Simulation summary

crystal & symmetry & theory & bulk modulus K [GPa] & measured \\
\hline
magnesite (MgCO3) & R-3c & optB88-vdW, Reuss's bound, as under hydrostatic pressure & 108 & bulk modulus 103 GPa (magnesite, powder, K0' = 4, high-pressure X-ray diffraction) \\
niobium nitride & Fm$\bar{3}$m & optB88-vdW & 311 & bulk modulus 292 GPa (single crystal, from measured single-crystal elastic constants) \\
B1 yttrium monosulfide & - & HSE06 hybrid DFT & 101 & bulk modulus 93 GPa (powder, high-pressure energy-dispersive XRD) \\
A15 trivanadium silicide & - & BEEF-vdW & 198 & bulk modulus 171 GPa (300 K) \\
chalcopyrite-type zinc silicon phosphide & - & PET-MAD, Reuss's bound at 300 K, on a structure that the potential relaxed and DFT didn't & 80 & bulk modulus 97.5 GPa (powder) \\
molybdenum borocarbide & Cmcm & r2SCAN meta-GGA & 333 & - \\
wurtzite CdSe & P63mc & HSE06 hybrid DFT & 50 & bulk modulus 53 GPa (wurtzite) \\
C-type scandium oxide & - & r2SCAN meta-GGA & 182 & bulk modulus 188 GPa (isothermal) \\
1T-tin disulfide & - & vdW-DF2, Reuss's bound, as under hydrostatic pressure & 22 & bulk modulus 27.9 GPa \\
KF & Fm-3m & HSE06+D3 & 37 & bulk modulus 30.5 GPa (rocksalt, 293 K) \\
β-lithium gallate & - & r2SCAN0 & 100 & - \\
antifluorite diberyllium boride & - & B3LYP & 148 & bulk modulus 126 GPa (ceramic, ultrasonic velocity) \\
cubic strontium titanate & Pm$\bar{3}$m & revPBE & 160 & bulk modulus 176 GPa (298 K, isothermal) \\
hcp Mg & P63/mmc & rev-vdW-DF2 & 35 & bulk modulus 35.4 GPa (300 K) \\
BaFeSi$_{4}$O$_{10}$ & P4/ncc & PBE+U, Reuss's bound, as under hydrostatic pressure & 76 & bulk modulus 62 GPa (gillespite I (tetragonal), single crystal, isothermal, static compression) \\
CuSiO$_{3}$·H$_{2}$O dioptase & - & vdW-DF3-opt2 & 92 & - \\
platinum diarsenide & Pa$\bar{3}$ & HSE06+D3 & 180 & bulk modulus 224 GPa (cubic pyrite, powder, synchrotron X-ray diffraction in diamond anvil cell) \\
B2 cobalt aluminide & Pm$\bar{3}$m & rVV10 & 181 & bulk modulus 162 GPa \\
cubic Hf3N4 & I-43d & optB86b-vdW & 249 & bulk modulus 227 GPa (powder, compression measurements) \\
hexagonal lanthanum oxide & - & r2SCAN+D4, Reuss's bound, as under hydrostatic pressure & 118 & bulk modulus 113 GPa (powder, high-pressure equation of state) \\
AlB2-type scandium diboride & P6/mmm & B3LYP & 193 & bulk modulus 196 GPa (powder, high-pressure X-ray diffraction) \\
baryte (barium sulfate) & - & vdW-DF3-opt2 & 60 & bulk modulus 54.5 GPa (barite, adiabatic) \\
MnP-type nickel monosilicide & - & MS2 & 181 & bulk modulus 165 GPa (powder, 300 K, synchrotron X-ray diffraction in a diamond anvil cell) \\
hcp Ho & P63/mmc & rVV10 & 45 & bulk modulus 39.67 GPa (hcp) \\
CaPtO3 & Cmcm & vdW-DF-cx & 164 & - \\
brucite magnesium hydroxide & - & BEEF-vdW & 31 & bulk modulus 39.6 GPa (brucite) \\
hexagonal lutetium manganite & P6$_{3}$cm & BLYP & 151 & - \\
niobium triselenide & P2$_{1}$/m & HSEsol & 35 & - \\
ZnSO$_{4}$·7H$_{2}$O & P2$_{1}$2$_{1}$2$_{1}$ & r2SCAN meta-GGA & 28 & - \\
312 MAX phase Ti$_{3}$GeC$_{2}$ & - & BLYP & 157 & bulk modulus 169 GPa (sound velocities) \\
gray As & R-3m & vdW-DF-cx & 54 & bulk modulus 63.1 GPa (298 K) \\
rutile magnesium fluoride & P4$_{2}$/mnm & vdW-DF3-opt2 & 98 & bulk modulus 101.32 GPa (tetragonal) \\